When CoO (Fm-3m) is measured, the cohesive energy is 937 kJ/mol (heats of formation).
Task: estimate the r2SCAN+rVV10 result for rock salt CoO.
Answer: cohesion energy 5.03 eV atom⁻¹

Q: What does BLYP give for Tl4CdI6 [P4/mnc] (remark: it relaxed far from the starting structure)?
A: The ΔEf is -0.7 eV atom⁻¹.

Task: estimate the MS2 result for Ba2SmInSe5 [Cmc21].
Answer: ΔEf -1.7 eV atom⁻¹

Q: What does vdW-DF3-opt2 give for K3Cu3Th2S7 [Cmcm]?
A: The lattice parameter a is 4.032 Å, the b-axis length is 13.941 Å and the unit-cell parameter c is 24.537 Å.

In the lab, KClO3 (P21/m) shows a formation enthalpy of -397.7 kJ/mol, or -0.8244 eV/atom (298.15 K, National Bureau of Standards evaluation of thermochemical measurements).
Q: What does PET-MAD (a learned potential that was trained on r2SCAN), at its own relaxed structure and not DFT's give for monoclinic KClO3 [P21/m]?
A: The ΔEf is -0.8 eV atom⁻¹.

Measurements on WSi2 (I4/mmm) find a = 3.212, c = 7.88 Å (tetragonal).
Task: estimate the r²SCAN result for tetragonal WSi2 [I4/mmm].
Answer: lattice parameter a 3.213 Å and unit-cell parameter c 7.807 Å

Task: estimate the r2SCANh result for Ga3Pr3Ge2O10S3 [P-62c, hexagonal] (on the r2SCAN structure) (remark: 4f levels left out).
Answer: calculated energy band gap 4.5 eV

In experiments on Cu2CsI3 (Cmcm), the volume is 34.94 Å³/atom (diffraction).
Q: What does revPBE+D3 give for Cu2CsI3 [Cmcm, orthorhombic]?
A: The atomic volume is 33 Å^3/atom.

In the lab, AsI3 (R-3) shows a volume of 40.19 Å³/atom (diffraction).
Q: What does r²SCAN give for AsI3 [R-3, rhombohedral]?
A: The atomic volume is 42 Å^3/atom.

Q: What does BLYP give for Mg7Si4O14(OH)2 [C2]?
A: The ΔEf is -2.7 eV atom⁻¹.

Q: What does BLYP give for Ba2Cu3O4Cl2 [I4/mmm]?
A: The total magnetic moment per atom is 0.1 μB per atom.

In experiments on Be2C (Fm-3m), the volume is 6.77 Å³/atom (diffraction).
Q: What does DFT-LDA give for antifluorite Be2C?
A: The atomic volume is 6 Å^3/atom.

Task: estimate the revPBE+D3 result for chalcopyrite MgSiP2.
Answer: ΔEf -0.4 eV atom⁻¹

Experiment gives Ca4GdO10B3 (Cm) a static permittivity of 13.3 (along b, capacitance at 100 kHz).
Q: What does RPBE give for Ca4GdO10B3 [Cm, monoclinic]?
A: The static dielectric constant κ is 13.

In experiments on Cs2HgSe2 (Pbam), the optical gap is 3.0 eV (at an unstated temperature, by diffuse reflectance, on a powder).
Task: estimate the DD-r2SCANH with spin-orbit coupling result for Cs2HgSe2 [Pbam] (on the r2SCAN+rVV10 structure).
Answer: calculated energy band gap 3.7 eV

As measured, RuGe (P213) has a = 4.846 Å (FeSi type, x-ray diffraction).
Task: estimate the HSE result for B20 RuGe.
Answer: lattice parameter a 4.827 Å

Q: What does SCAN give for Al3SrLiN4 [P-1, triclinic]?
A: The atomic volume is 11 Å^3/atom.

Experimentally, CdO (Fm-3m) has a Debye temperature of 255 K (NaCl structure, diffraction, divalent-ion scattering factors, X-ray Debye-Waller factors).
Task: estimate the AM05 result for rock salt CdO.
Answer: longitudinal wave velocity vl 4.98 km s⁻¹, shear sound velocity 2.40 km s⁻¹ and Debye temperature 342 K

Task: estimate the HSE06+D3 result for CuCdSe2O6 [P2_1/c, monoclinic].
Answer: ΔEf -0.9 eV atom⁻¹

When MoBr3 (Pmmn) is measured, a = 6.06, b = 11.423, c = 6.595 Å (diffraction, on the paper's own axes).
Task: estimate the B3LYP result for MoBr3 [Pmmn, orthorhombic] (remark: it relaxed far from the starting structure).
Answer: lattice parameter a 6.397 Å, b-axis length 19.660 Å and unit-cell parameter c 11.290 Å

Measurements on Tb (P63/mmc) find a shear modulus of 22.8 GPa (low reliability), a Young's modulus of 57.5 GPa (low reliability), a Poisson's ratio of 0.255 (alpha, hcp), a C11 of 69.24 GPa (α, close-packed hexagonal, single crystal, 300 K), a C12 of 25 GPa (hexagonal, single crystal, 298 K) and a C13 of 21.79 GPa (α, close-packed hexagonal, single crystal, 300 K).
Task: estimate the AM05 result for hcp Tb [P6_3/mmc, hexagonal].
Answer: polycrystalline shear modulus G 25.0 GPa, orientation-averaged Young's modulus 62.2 GPa, ν_iso 0.244, elastic constant C11 72.8 GPa, elastic constant C12 21.2 GPa and elastic constant C13 23.1 GPa

Experiment gives CrSi2 (P6222) a band gap of 0.35 eV (C40, single crystal).
Task: estimate the r2SCANh result for C40 CrSi2.
Answer: calculated energy band gap 1.2 eV

Task: estimate the OFR2 result for MoPt2-type Pt2V.
Answer: V spin moment 0.00 Bohr magnetons

Experiment gives Na2SiO3 (Cmc21) a formation enthalpy of -372.06 kcal/mol, or -2.689 eV/atom (298 K, crystalline, from the elements).
Task: estimate the PBE0 result for Na2SiO3 [Cmc2_1, orthorhombic].
Answer: ΔEf -2.4 eV atom⁻¹